DFT results

compound & symmetry & case & experiment & method & volume [Å³ per atom] \\
\hline
Nb4V3Mn11 & P-3m1 & - & - & r²SCAN & 14.0 \\
CuO & Pbcm, orthorhombic & - & CuO (C2/c): volume = 9.85 Å³/atom (diffraction) & r2SCAN+U+rVV10 & 9.9 \\
CrSn$_{2}$O$_{6}$ & P2$_{1}$2$_{1}$2, orthorhombic & - & - & r2SCAN+U+rVV10 & 11.1 \\
CuSe$_{2}$ & R$\bar{3}$m, rhombohedral & NM calculation & CuSe2 (Pnnm): volume = 20.40 Å³/atom (diffraction) & r2SCAN+rVV10 & 20.4 \\
HoFeC$_{2}$ & Cc, monoclinic & - & - & r²SCAN & 12.1 \\
CaSiO$_{2}$ & Imma, orthorhombic & - & - & r²SCAN & 13.6 \\
LaYTiO$_{5}$ & Pnma, orthorhombic & - & - & r²SCAN & 12.5 \\
NiCoSnS$_{4}$ & P1, triclinic & - & - & r2SCAN+rVV10 & 17.4 \\